Q: What does PBE give for TaNbW2S8 (Pm)?
A: The density of states within about 0.4 eV of the Fermi energy is 0.529 states/eV per atom.

Q: What does r2SCAN give for Ti2WN3 (P-3m1) (remark: doubtful: it includes the strain energy of another functional's geometry)?
A: The formation enthalpy is -1.3 eV atom⁻¹.

Task: estimate the PBEsol result for CdCoO2 (R-3m).
Answer: cell volume per atom 11 Å³ per atom

Q: What does HSE06@PBE give for elpasolite cesium sodium yttrium chloride?
A: The theoretical lowest direct bandgap is 6.738 eV.

Q: What does PBEsol give for TiVSi4 (F222) (biaxially strained by +2% in the (100) plane)?
A: The density of states within about 0.2 eV of the Fermi energy is 0.367 states/eV per atom, the total energy per atom referenced to zero strain is 13.07 meV atom⁻¹ and the ⟨σ_∥⟩ (tension positive) is 7.511 GPa.

Q: What does PBEsol give for Au3Pd5Sn8 (Pm)?
A: The formation enthalpy is -0.4 eV atom⁻¹.

Q: What does PBE give for NbBi (I41md) (-0.8% biaxial strain in the (001) plane)?
A: The total energy per atom referenced to zero strain is 1.829 meV atom⁻¹ and the ⟨σ_∥⟩ (tension positive) is -1.526 GPa.

Q: What does PBE give for CdSn4S5 (I4/mmm) (biaxially strained by +1.5% in the (001) plane)?
A: The theoretical bandgap is 0.0 eV.

Task: estimate the LDA result for Mg3CdS4 (P-43m) (-4.5% (111) biaxial strain, out-of-plane dimension fixed).
Answer: electron effective mass 0.24 mₑ

Task: estimate the LDA result for In4PAs3 (Fmm2).
Answer: mass density 5.594 g/cc and mean nearest-neighbour distance 2.557 Å

Task: estimate the PBEsol result for In3Ga2N5 (Cm) (+1.5% strain along [010], no Poisson relaxation).
Answer: total energy per atom referenced to zero strain 2.345 meV atom⁻¹ and uniaxial stress σ (positive in tension) 3.793 GPa

Q: What does r2SCAN give for SrHfRu4Si4 (C2/m) (biaxially strained by +1.6% in the (010) plane)?
A: The density of states within about 0.2 eV of the Fermi energy is 0.458 states/eV per atom.

Q: What does r2SCAN give for TaNb3C4 (Pm-3m)?
A: The cell volume per atom is 11 Å³ per atom.

Q: What does GFN1-xTB (tight binding) give for Al2PAs (Cm)?
A: The bulk modulus B_0 is 69 GPa.

Task: estimate the PBE result for Zn2GeO4 (zinc germanate) (Fd-3m) (with the lattice vectors of Zn2SnO4).
Answer: mean nearest-neighbour distance 1.960 Å and mean distance between the germanium site and the 4 closest atoms 1.862 Å

Task: estimate the MACE-MPA-0 (machine-learned potential) result for Na2LaNdO4 (I-4m2).
Answer: formation enthalpy -2.8 eV atom⁻¹

Task: estimate the r2SCAN result for HgCdSeTe (R3m).
Answer: theoretical bandgap 0.0 eV

Task: estimate the PBEsol result for CsBr2Cl (cesium dibromochloride) (P4/mmm).
Answer: cell volume per atom 46 Å³ per atom

Task: estimate the r2SCAN result for Ge5Si3 (Cm).
Answer: cell parameter a 14.65 Å, lattice parameter b 3.928 Å, c-axis lattice parameter 6.797 Å, mass density 4.289 g/cc, mean nearest-neighbour distance 2.392 Å and angle β between the conventional lattice vectors a and c 117.6 deg

Q: What does PET-MAD-S 1.6 (machine-learned potential) give for CsCl-type AuY (remark: without LO-TO splitting)?
A: The highest optical phonon frequency at Γ is 96 cm⁻¹.

Task: estimate the PBEsol result for a two-dimensional structure of CoMoS2Se2.
Answer: total magnetic moment per atom 0.2 μ_B/atom

Task: estimate the LDA result for SnGeO2 (P4/nmm) (biaxially strained by +1.5% in the (001) plane).
Answer: lowest optical phonon frequency at Γ (imaginary shown as negative) -42.38 cm⁻¹

Task: estimate the PBE result for TaNb4N5 (P-6m2).
Answer: cell parameter a 2.958 Å, c-axis lattice parameter 14.43 Å, mass density 9.460 g/cc and mean nearest-neighbour distance 2.233 Å

Q: What does SevenNet-0 (machine-learned potential) give for 4H-silicon carbide (P6_3mc) (P63mc before relaxation)?
A: The cell volume per atom is 10 Å³ per atom.
In experiments on SiC (27-layer polytype, R3m), the volume is 10.34 Å³/atom (diffraction).